Computed values

DFT-PBE run on In3AlGa2P3As3 [Cm] finished: theoretical lowest direct bandgap = 0.254 eV
HSE06@PBE run on Si3As3N (0001) [P63/m], 5.7 Å slab finished: theoretical band gap = 1.59 eV
rSCAN run on ordered Si0.5Ge0.25Sn0.25 (11-20) [P3m1], d_slab = 4.1 Å, hydrogen termination finished: theoretical lowest direct bandgap = 3.224 eV
DFT-PBE run on ordered Cd0.6Zn0.4S0.4Se0.6 (010) [Cm], 4.2 Å slab finished: ionization energy = 5.87 eV
DFT-PBEsol run on ordered Sn0.5Ge0.25Si0.25O2 [Cmm2], neutral interstitial Li atom, simulation box of 24 atoms finished: maximum change in position of a host atom = 0.153 Å
SevenNet-l3i5 (machine-learned potential) run on CaYAsS [P4/mmm], (110) surface, 5.7 Å film finished: E_surf = 0.53 J m-2
DFT-PBEsol run on GaVC2 [R3m], (11-20) surface, 8.2 Å film finished: EA = 3.99 eV
DFT (LDA) run on Cs [P63/mmc], (0001) surface, 17.6 Å film finished: E_surf = 0.08 J m-2
AM05 run on YAlO3 [R-3c] finished: average volume per atom = 10.1 A^3/atom; vs observed: YAlO3 (P63/mmc): volume = 12.34 Å³/atom (diffraction)
WC run on Sb2Se2Te [R-3m], ultrathin sheet, 1-layer finished: theoretical lowest direct bandgap = 1.053 eV
DFT-PBE run on Ti2TaNbCo12 [I4/mmm] finished: calculated density = 9.413 g/cm3, mean nearest-neighbour distance = 2.542 Å, unit-cell parameter a = 5.127 Å, lattice parameter c = 14.45 Å, mean Nb–neighbor distance (12 nearest neighbors) = 2.575 Å, mean Ta–neighbor distance (12 nearest neighbors) = 2.576 Å
DFT-PBEsol run on rock-salt YN (110) [Fm-3m], 10.3 Å slab finished: theoretical band gap = 0.46 eV; vs observed: bulk YN (Fm-3m): band gap = 1.5 eV
HSE06@PBE run on ordered Ga0.75Al0.25P [P-4m2] finished: theoretical widest DOS gap near the Fermi level E_F = 2.257 eV, theoretical energy gap between occupied and unoccupied states = 2.257 eV
DFT (LDA) run on TlBS3 (010) [P21/c], 11.8 Å slab (remark: doubtful: it includes the strain energy of another functional's geometry) finished: E_surf = 0.14 J m-2
DFT-PBEsol run on matlockite-type BaHCl (100), 4.3 Å slab finished: EA = 1.55 eV
DFT-PBEsol run on Ta4WC5 [Immm] finished: average volume per atom = 10.8 A^3/atom
DFT-PBEsol run on CdZnS2 [R3m], neutral Cd vacancy (site 2 of 2), 32-atom cell, from the pure elements (remark: doubtful) finished: energy of formation = 3.51 eV
PET-MAD-S 1.6 (machine-learned potential) run on Ga3P2N [Cc] finished: average volume per atom = 16.8 A^3/atom
HSE06@PBE run on ordered Sn0.5Ge0.5Se0.5Te0.5 [Pm], ultrathin sheet, 1-layer (remark: doubtful) finished: ionization energy = 3.91 eV
r²SCAN+D4 run on Ba3N [P63/mcm], La substituting for Ba, 1 in 18 (remark: doubtful: it includes the strain energy of another functional's geometry) finished: substitutional energy = -0.48 eV
GLLB-SC run on ordered WS1.5Se0.5 [Cm], ultrathin sheet, N = 2 layers finished: theoretical lowest direct bandgap = 1.821 eV
DFT-PBEsol run on FeCo4Pd [Cm] finished: magnetic moment per atom = 1.58 μB/atom
DFT-PBE run on PdNiSi2 [Pmn21] finished: unit-cell parameter a = 3.409 Å, lattice constant b = 5.436 Å, lattice parameter c = 5.921 Å, calculated density = 6.698 g/cm3, mean nearest-neighbour distance = 2.357 Å, minimum nearest-neighbour distance = 2.356 Å
DFT-PBE run on RbMnBr3 (10-10) [P63/mmc], 19.8 Å slab finished: ionization energy = 4.64 eV
DFT-PBEsol run on wurtzite CuI [P63mc], Cd substituting for Cu, 1 in 18 (remark: doubtful: the moment doesn't fit the electron count, so bands are partly filled on this k-mesh) finished: theoretical widest DOS gap near the Fermi level E_F = 0.741 eV, theoretical energy gap between occupied and unoccupied states = 0.000 eV; vs observed: undoped CuI (γ, zincblende, F-43m): band gap = 3.12 eV (0 K, direct)
PBE+D3(BJ) run on Ga2TeSe, sheet (remark: doubtful) finished: EA = 4.35 eV
DFT-PBEsol run on Ca6MnN5 [P63/mcm] finished: unit-cell parameter a = 6.155 Å, lattice parameter c = 12.20 Å; vs observed: a = 6.227, c = 12.312 Å (powder X-ray diffraction)
DFT-PBE run on In2GaN3 [P63mc], C substituting for N (next to 1 Ga and 3 In), C doping level: 16.7% (remark: doubtful) finished: cell spin magnetic moment = 0.235 μB, maximum atom-resolved spin moment = 0.133 μB
PW91 run on BC8 Ge (110), d_slab = 10.0 Å, hydrogen termination (remark: doubtful) finished: D(E) averaged from about 0.2 eV below to about 0.2 eV above E_F = 0.021 states/eV per atom
DFT-PBE run on TiPb2S6 [P-3m1], N substituting for S (site 1 of 3), N doping level: 16.7% (remark: doubtful: the moment doesn't fit the electron count, so bands are partly filled on this k-mesh) finished: cell spin magnetic moment = 0.891 μB, maximum atom-resolved spin moment = 0.414 μB
revTPSS run on C15 ZrW2, Sc substituting for Zr, Sc doping level: 25% finished: D(E) averaged from about 0.4 eV below to about 0.4 eV above E_F = 0.593 states/eV per atom
HSE06+D3(BJ) run on ordered InP0.5Sb0.5 [P3m1] finished: theoretical band gap = 0.00 eV